Simulation summary

trigonal HgMgS2 in P3m1, uniaxial strain ε = -2% along [0001] / GGA-PBE / a-axis lattice constant 4.172 Å / c-axis length 6.574 Å / volumetric mass density 4.843 g cm⁻³ / ⟨d_NN⟩ 2.497 Å / shortest Mg–X distance (X in the first shell) 2.463 Å / longest center-to-vertex distance in the Mg coordination polyhedron 2.492 Å
fluorite PrO2, P = 8 GPa / GGA-PBEsol / a-axis lattice constant 5.287 Å / volumetric mass density 7.773 g cm⁻³ / ⟨d_NN⟩ 2.289 Å / shortest Pr–X distance (X in the first shell) 2.289 Å / longest center-to-vertex distance in the Pr coordination polyhedron 2.289 Å / ΔV/V -3.866 % [experiment: PrO2 (C1 (fluorite or antifluorite type), Fm-3m) at ambient pressure: a = 5.38 Å]
Ni11Ge2Te4 in P4mm, +1% biaxial strain in the (001) plane / rVV10 / a-axis lattice constant 3.797 Å / c-axis length 18.95 Å / volumetric mass density 7.911 g cm⁻³ / ⟨d_NN⟩ 2.526 Å / shortest Te–X distance (X in the first shell) 2.527 Å / longest center-to-vertex distance in the Te coordination polyhedron 2.686 Å
trigonal InGaAsSb in P3m1 / GGA-PBEsol / a-axis lattice constant 4.294 Å / c-axis length 7.151 Å / volumetric mass density 5.545 g cm⁻³ / ⟨d_NN⟩ 2.610 Å
orthorhombic Ba4Ti2PtO10 in Cmce / GGA-PBEsol / a-axis lattice constant 5.742 Å / b-axis length 13.27 Å / c-axis length 13.04 Å / volumetric mass density 6.684 g cm⁻³ / ⟨d_NN⟩ 2.105 Å / shortest O–X distance (X in the first shell) 1.784 Å [experiment: a = 5.77, b = 13.33, c = 13.09 Å (on the paper's own axes)]
orthorhombic BC2P in P222_1, uniaxial strain ε = -2.4% along [100] / GGA-PBE / a-axis lattice constant 3.959 Å / b-axis length 4.095 Å / c-axis length 4.055 Å / volumetric mass density 3.324 g cm⁻³ / ⟨d_NN⟩ 1.702 Å / shortest C–X distance (X in the first shell) 1.651 Å
lonsdaleite Ge / GGA-PBEsol / a-axis lattice constant 4.007 Å / c-axis length 6.601 Å / volumetric mass density 5.255 g cm⁻³ / ⟨d_NN⟩ 2.458 Å / shortest Ge–X distance (X in the first shell) 2.458 Å / longest center-to-vertex distance in the Ge coordination polyhedron 2.472 Å [experiment: Ge (P63/mmc): a = 3.986, c = 6.577 Å (nanostructure, synchrotron X-ray diffraction); Ge (α, Fd-3m): density 5.32 g/cm³]
rhombohedral Mg2Zn3O5 in R3m / GGA-PBE / a-axis lattice constant 3.271 Å / c-axis length 39.83 Å / volumetric mass density 4.383 g cm⁻³ / ⟨d_NN⟩ 1.994 Å
rhombohedral AgCu2Sn in R-3m, P = 1.5 GPa / r²SCAN / a-axis lattice constant 4.456 Å / c-axis length 21.78 Å / volumetric mass density 9.410 g cm⁻³ / ⟨d_NN⟩ 2.658 Å / shortest Sn–X distance (X in the first shell) 2.636 Å / longest center-to-vertex distance in the Sn coordination polyhedron 3.272 Å
hexagonal Ga2TeSe in P-6m2, P = 2 GPa / PBE+D3(BJ) / a-axis lattice constant 3.887 Å / c-axis length 15.59 Å / volumetric mass density 5.632 g cm⁻³ / ⟨d_NN⟩ 2.489 Å / shortest Ga–X distance (X in the first shell) 2.405 Å / longest center-to-vertex distance in the Ga coordination polyhedron 2.620 Å
GaAlN2 in P3m1 / GGA-PBE / a-axis lattice constant 3.174 Å / c-axis length 15.41 Å / volumetric mass density 4.623 g cm⁻³ / ⟨d_NN⟩ 1.926 Å
orthorhombic HfVSi4 in Amm2 / GGA-PBE / a-axis lattice constant 3.611 Å / b-axis length 3.574 Å / c-axis length 13.83 Å / volumetric mass density 6.358 g cm⁻³ / ⟨d_NN⟩ 2.525 Å / shortest Si–X distance (X in the first shell) 2.405 Å
trigonal TaWSSe3 in P3m1, uniaxial strain ε = -1.5% along [11-20] / PBE+D3(BJ) / a-axis lattice constant 3.316 Å / c-axis length 12.56 Å / volumetric mass density 8.882 g cm⁻³ / ⟨d_NN⟩ 2.516 Å / shortest Ta–X distance (X in the first shell) 2.566 Å / longest center-to-vertex distance in the Ta coordination polyhedron 2.580 Å
orthorhombic InCuO in Cmme / GGA-PBE / a-axis lattice constant 6.036 Å / b-axis length 8.378 Å / c-axis length 4.445 Å / volumetric mass density 5.743 g cm⁻³ / ⟨d_NN⟩ 2.025 Å
In2AsSb in P-4m2, +2% biaxial strain in the (001) plane / GGA-PBEsol / a-axis lattice constant 4.555 Å / c-axis length 6.149 Å / volumetric mass density 5.549 g cm⁻³ / ⟨d_NN⟩ 2.720 Å / shortest Sb–X distance (X in the first shell) 2.807 Å / longest center-to-vertex distance in the Sb coordination polyhedron 2.807 Å
orthorhombic Ce2CoAgIn in Pmc2_1, (100)-plane biaxial strain: +1% / GGA-PBE / a-axis lattice constant 3.711 Å / b-axis length 7.794 Å / c-axis length 7.952 Å / volumetric mass density 8.113 g cm⁻³ / ⟨d_NN⟩ 2.745 Å / shortest Co–X distance (X in the first shell) 2.614 Å